LDA run on Pb4CI4 (I4/mmm) finished: calculated bandgap = 0.00 eV
MACE-MPA-0 (machine-learned potential) run on monoclinic HfN6Zr5 (C2/m) finished: compression modulus = 254 GPa
PET-OMat-S (machine-learned potential) run on monoclinic Ag2C4N4S4Zn (C2/c), -0.75% [100] uniaxial strain finished: volume per atom = 22.5 A^3/atom; vs observed: unstrained Ag2C4N4S4Zn (C2/c): volume = 19.50 Å³/atom (178 K, diffraction)
PET-OMat-S (machine-learned potential) run on PdNi3Ge4 (Pm), -1.6% biaxial strain in the (010) plane finished: volume per atom = 14.3 A^3/atom
LAK run on orthorhombic ordered Hf0.25Zr0.75Se2 (Amm2) finished: calculated lowest direct band-gap energy E_dir = 0.928 eV
PET-MAD-S 1.6 (machine-learned potential) run on monoclinic AsGaIn2Sb2 (Cm) finished: compression modulus = 48 GPa
MACE-MPA-0 (machine-learned potential) run on Zr3Si3N8 (R3), -4.5% biaxial strain in the (0001) plane finished: volume per atom = 11.3 A^3/atom
CHGNet 0.3.0 (machine-learned potential) run on trigonal NbO6Ta2 (P-3m1), biaxial ε∥ = +2.4%, (0001) plane (remark: without LO-TO splitting) finished: highest-frequency Γ mode without LO–TO splitting = 580 cm⁻¹
optB88-vdW run on hexagonal S2Te2TiW (P-6m2) finished: density of states within about 0.2 eV of the Fermi energy = 0.611 states/eV per atom
PBEsol run on orthorhombic BaO6PbTi2 (Amm2), lattice fixed to that of BaPbZr2O6 finished: average distance from each atom to its closest neighbor = 2.019 Å, average of the 6 shortest interatomic distances from the Ti site = 2.105 Å
r2SCAN run on Ba2VPtO6 (Fm-3m) finished: largest atomic spin magnetic moment = 0.420 Bohr magnetons
SevenNet-l3i5 (machine-learned potential) run on orthorhombic CrMoO6 (Pmm2) (remark: doubtful: it relaxed to a cell whose proportions differ from the given one's by over 8%) finished: minimum optical phonon frequency ω_min at the Γ point (imaginary modes negative) = -390.5 cm⁻¹